{"compound": "C4H12Br4FeAs", "space_group": "F-43m", "method": "HSE06+D3", "volume [A^3/atom]": 16}
{"compound": "KMnCl3", "space_group": "Pm-3m", "system": "at 4 GPa", "method": "HSE06+BSE", "lowest direct exciton binding energy [eV]": 1.084, "spectral position of the lowest-energy bright exciton [eV]": 4.569, "n(589 nm) with excitonic effects": 1.832}
{"compound": "tetragonal PrFe2C2", "space_group": "No. 139", "method": "PET-OMat-S (machine-learned potential)", "ΔE_f [eV/atom]": -0.2}
{"compound": "tetragonal VRe7", "space_group": "No. 123", "method": "TPSS", "remark": "doubtful: it includes the strain energy of another functional's geometry", "ΔE_f [eV/atom]": 0.1}
{"compound": "orthorhombic ordered K2CuP0.5Sb0.5", "space_group": "No. 38", "method": "HSE06 hybrid DFT", "calculated smallest direct gap [eV]": 1.961}
{"compound": "rhombohedral Tl3AsS3", "space_group": "No. 160", "system": "+1.6% (0001) biaxial strain", "method": "DFT-LDA", "E(ε) − E(0) [meV atom⁻¹]": 1.483, "average in-plane stress (tensile positive) [GPa]": 0.615}
{"compound": "triclinic C14H14N4Se4", "space_group": "No. 2", "method": "rVV10", "modulus of rigidity (Hill average) [GPa]": 5.15, "Hill Young's modulus E_H [GPa]": 14.01, "Poisson's ratio (Voigt–Reuss–Hill average)": 0.361}
{"compound": "hexagonal HfMnC", "space_group": "No. 189", "system": "-1.6% (0001) biaxial strain", "method": "r2SCAN meta-GGA", "unit cell dimension a [Å]": 6.010, "length of lattice vector c [Å]": 3.108, "crystal density [g/cm3]": 12.58, "average nearest-neighbor distance [Å]": 2.261, "shortest Mn nearest-neighbour distance [Å]": 2.123, "longest center-to-vertex distance in the Mn coordination polyhedron [Å]": 2.634}
{"compound": "trigonal ordered AlP0.5As0.5", "space_group": "No. 156", "method": "DFT (PBEsol)", "remark": "without LO-TO splitting", "highest optical phonon frequency at Γ [cm⁻¹]": 435}
{"compound": "tetragonal Sc2ZrAs3", "space_group": "No. 139", "system": "in the unit cell of Sc2TiAs3", "method": "LDA (VWN)", "calculated energy band gap [eV]": 0.0}
{"compound": "orthorhombic CaPb2Te3", "space_group": "No. 71", "system": "-1% axial strain in the [010] direction", "method": "HSE06 hybrid DFT", "calculated energy band gap [eV]": 1.7}
{"compound": "orthorhombic Gd4SnPTe2", "space_group": "No. 65", "system": "P2/m atomic arrangement with 62% mixed pairs", "method": "r2SCAN meta-GGA", "electronic density of states near the Fermi level (within about 0.4 eV) [states/eV per atom]": 0.424, "spin polarisation in the vicinity of the Fermi level [%]": -8.84, "highest spin moment of any atom [μB]": 7.086, "relative energy vs. the P2/m ordering with 46% heteroatomic pairs [meV atom⁻¹]": 54.29}
{"compound": "monoclinic AgCu", "space_group": "No. 11", "method": "r2SCAN meta-GGA", "ΔE_f [eV/atom]": 0.1}
{"compound": "CoNiGe2Si2", "space_group": "R3m", "system": "+1% biaxial strain in the (0001) plane", "method": "r2SCAN meta-GGA", "unit cell dimension a [Å]": 3.903, "length of lattice vector c [Å]": 18.97, "crystal density [g/cm3]": 6.351, "average nearest-neighbor distance [Å]": 2.317, "shortest Si nearest-neighbour distance [Å]": 2.248, "longest center-to-vertex distance in the Si coordination polyhedron [Å]": 2.389}
{"compound": "1T-niobium(IV) selenide", "system": "-1.2% axial strain in the [1-100] direction", "method": "optB88-vdW", "calculated energy band gap [eV]": 0.0, "experiment": "unstrained NbSe2 (P63/mmc): band gap 0 eV (a metal, no gap)"}
{"compound": "cubic TiRuRhIn", "space_group": "No. 216", "method": "MS1", "electronic density of states near the Fermi level (within about 0.2 eV) [states/eV per atom]": 0.128}